DFT results

Compound & Space group & Theory & Remark & Result & experiment \\
\hline
NiCoFe$_2$Se$_8$ & P2$_1$/c & r²SCAN+rVV10 & - & highest magnetic moment on any atom 1.14 μB; saturation magnetization 0.00 T; magnitude of the spin polarization at the Fermi level 0.0 %; ferromagnetic stabilization energy relative to the lowest competing magnetic order -23 meV per magnetic atom & - \\
NaUN$_2$ & I4$_1$/amd & DFT (PBE) & - & highest magnetic moment on any atom 0.75 μB; saturation magnetization 0.00 T; ferromagnetic stabilization energy relative to the lowest competing magnetic order -22.9 meV per magnetic atom & - \\
Y$_3$Sc$_9$Ge$_4$ & P4mm & r2SCAN meta-GGA & - & highest magnetic moment on any atom 0.25 μB; saturation magnetization 0.00 T; magnitude of the spin polarization at the Fermi level 0.0 %; ferromagnetic stabilization energy relative to the lowest competing magnetic order -2 meV per magnetic atom & - \\
Ra$_3$MnS$_5$ & P6$_3$/m & r²SCAN+rVV10 & - & highest magnetic moment on any atom 4.38 μB; saturation magnetization 0.00 T; ferromagnetic stabilization energy relative to the lowest competing magnetic order -65 meV per magnetic atom & - \\
MnSiF$_6$ & R$\bar{3}$ & HSE06 hybrid DFT & - & highest magnetic moment on any atom 4.32 μB; saturation magnetization 0.00 T; ferromagnetic stabilization energy relative to the lowest competing magnetic order -1 meV per magnetic atom & - \\
CsVI$_3$ & P6$_3$/mmc & r2SCAN meta-GGA & - & highest magnetic moment on any atom 2.63 μB; saturation magnetization 0.00 T; ferromagnetic stabilization energy relative to the lowest competing magnetic order -71 meV per magnetic atom & ordered moment = 1.64 μB (for V, neutron diffraction) \\
FeSi$_2$ & C2/m & r2SCAN meta-GGA & - & highest magnetic moment on any atom 0.15 μB; saturation magnetization 0.04 T; magnitude of the spin polarization at the Fermi level 54 %; ferromagnetic stabilization energy relative to the lowest competing magnetic order 0.0 meV per magnetic atom & - \\
Ni3TeO6-type Mn$_2$FeWO$_6$ & - & r2SCAN meta-GGA & - & highest magnetic moment on any atom 4.04 μB; saturation magnetization 0.00 T; ferromagnetic stabilization energy relative to the lowest competing magnetic order -117 meV per magnetic atom & - \\
Zr$_2$Co & I4/mcm & r2SCAN meta-GGA & - & highest magnetic moment on any atom 0.87 μB; saturation magnetization 0.00 T; magnitude of the spin polarization at the Fermi level 0.0 %; ferromagnetic stabilization energy relative to the lowest competing magnetic order -20 meV per magnetic atom & - \\
MnPtF$_6$ & R$\bar{3}$ & r2SCAN meta-GGA & - & highest magnetic moment on any atom 4.07 μB; saturation magnetization 0.00 T; ferromagnetic stabilization energy relative to the lowest competing magnetic order -13.6 meV per magnetic atom & - \\
AlCrCl$_6$ & R3 & r²SCAN+U & the magnetic order is undecided & highest magnetic moment on any atom 2.74 μB; saturation magnetization 0.19 T; ferromagnetic stabilization energy relative to the lowest competing magnetic order 0.0 meV per magnetic atom & - \\
Ag$_3$Cu$_3$Mn$_2$O$_{10}$ & P$\bar{1}$ & r²SCAN+U & - & highest magnetic moment on any atom 2.67 μB; magnitude of the spin polarization at the Fermi level 6 %; ferromagnetic stabilization energy relative to the lowest competing magnetic order -59 meV per magnetic atom & - \\
Fe(OH)$_2$F & C2 & r2SCAN meta-GGA & - & highest magnetic moment on any atom 3.92 μB; saturation magnetization 0.00 T; ferromagnetic stabilization energy relative to the lowest competing magnetic order -209 meV per magnetic atom & - \\
Ba2CrMoF6 & I4/mmm & DFT (PBE) & - & highest magnetic moment on any atom 3.23 μB; saturation magnetization 0.00 T; magnitude of the spin polarization at the Fermi level 0.0 % & - \\
Na$_3$FeO$_4$ & P2/c & r²SCAN+U & - & highest magnetic moment on any atom 2.69 μB; saturation magnetization 0.00 T; ferromagnetic stabilization energy relative to the lowest competing magnetic order -27.4 meV per magnetic atom & - \\
Hf$_2$Fe$_3$P & P6$_3$/mmc & r2SCAN meta-GGA & - & highest magnetic moment on any atom 2.10 μB; saturation magnetization 0.00 T; magnitude of the spin polarization at the Fermi level 0.0 %; ferromagnetic stabilization energy relative to the lowest competing magnetic order 0.0 meV per magnetic atom & - \\
VO & P$\bar{6}$m2 & r²SCAN+U & - & highest magnetic moment on any atom 1.93 μB; saturation magnetization 0.00 T; ferromagnetic stabilization energy relative to the lowest competing magnetic order -563 meV per magnetic atom & - \\
K2AgF4 & Cmce & r2SCAN meta-GGA & the magnetic order is undecided & highest magnetic moment on any atom 0.57 μB; saturation magnetization 0.09 T; ferromagnetic stabilization energy relative to the lowest competing magnetic order 0.0 meV per magnetic atom & - \\
CoNi$_5$Pt & Cm & r2SCAN meta-GGA & - & highest magnetic moment on any atom 2.05 μB; saturation magnetization 0.88 T; magnitude of the spin polarization at the Fermi level 71 %; ferromagnetic stabilization energy relative to the lowest competing magnetic order 49 meV per magnetic atom & - \\
VTcBr$_6$ & P4$_2$/m & r²SCAN+U+rVV10 & - & highest magnetic moment on any atom 2.32 μB; saturation magnetization 0.00 T; ferromagnetic stabilization energy relative to the lowest competing magnetic order -160 meV per magnetic atom & - \\
NbVCl6 & Fdd2 & DFT (PBE) & - & highest magnetic moment on any atom 2.09 μB; saturation magnetization 0.23 T; magnitude of the spin polarization at the Fermi level 100 %; ferromagnetic stabilization energy relative to the lowest competing magnetic order 1 meV per magnetic atom & - \\
2H-TaS$_2$ & - & r²SCAN+rVV10 & the magnetic order is undecided & highest magnetic moment on any atom 0.30 μB; saturation magnetization 0.14 T; magnitude of the spin polarization at the Fermi level 52 %; ferromagnetic stabilization energy relative to the lowest competing magnetic order 1.1 meV per magnetic atom & - \\
Pa$_6$Ni$_{16}$Si$_7$ & Fm$\bar{3}$m & r2SCAN meta-GGA & the magnetic order is undecided & highest magnetic moment on any atom 0.19 μB; saturation magnetization 0.04 T; magnitude of the spin polarization at the Fermi level 12 % & - \\
NaMn7O12 & Im-3 & r²SCAN+U & - & highest magnetic moment on any atom 3.42 μB; saturation magnetization 1.54 T; magnitude of the spin polarization at the Fermi level 100 %; ferromagnetic stabilization energy relative to the lowest competing magnetic order 36 meV per magnetic atom & - \\
ZrMn$_6$Ge$_6$ & P6/mmm & r2SCAN meta-GGA & - & highest magnetic moment on any atom 2.44 μB; saturation magnetization 0.00 T; magnitude of the spin polarization at the Fermi level 0.0 %; ferromagnetic stabilization energy relative to the lowest competing magnetic order -11 meV per magnetic atom & ordered moment = 2.15 μB (for Mn, 2 K, neutron powder diffraction) \\
Bi$_2$CoFeO$_6$ & Pmn2$_1$ & r²SCAN+U & - & highest magnetic moment on any atom 3.73 μB; saturation magnetization 0.00 T; ferromagnetic stabilization energy relative to the lowest competing magnetic order -147 meV per magnetic atom & - \\
MnNpF6 & I4/m & r²SCAN+U & - & highest magnetic moment on any atom 4.23 μB; saturation magnetization 0.61 T; ferromagnetic stabilization energy relative to the lowest competing magnetic order 10 meV per magnetic atom & - \\
Cs2NaMn3Sn3 & P6/mmm & r2SCAN meta-GGA & - & highest magnetic moment on any atom 4.39 μB; saturation magnetization 0.00 T; magnitude of the spin polarization at the Fermi level 0.0 %; ferromagnetic stabilization energy relative to the lowest competing magnetic order -23 meV per magnetic atom & - \\
BaHo2NiO5 & Immm & DFT (PBE) & 4f moments left out & highest magnetic moment on any atom 1.38 μB; saturation magnetization 0.00 T; ferromagnetic stabilization energy relative to the lowest competing magnetic order -145 meV per magnetic atom & - \\
Tl$_2$NiF$_4$ & I4/mmm & r²SCAN+rVV10 & - & highest magnetic moment on any atom 1.68 μB; saturation magnetization 0.00 T; ferromagnetic stabilization energy relative to the lowest competing magnetic order -77 meV per magnetic atom & - \\
ScMgGe & P$\bar{6}$2m & r2SCAN meta-GGA & - & highest magnetic moment on any atom 0.44 μB; saturation magnetization 0.19 T; magnitude of the spin polarization at the Fermi level 42 %; ferromagnetic stabilization energy relative to the lowest competing magnetic order 35 meV per magnetic atom & - \\
KMnNi$_2$P$_2$ & P$\bar{3}$m1 & r2SCAN meta-GGA & the magnetic order is undecided & highest magnetic moment on any atom 3.52 μB; saturation magnetization 0.00 T; magnitude of the spin polarization at the Fermi level 0.0 %; ferromagnetic stabilization energy relative to the lowest competing magnetic order -3 meV per magnetic atom & - \\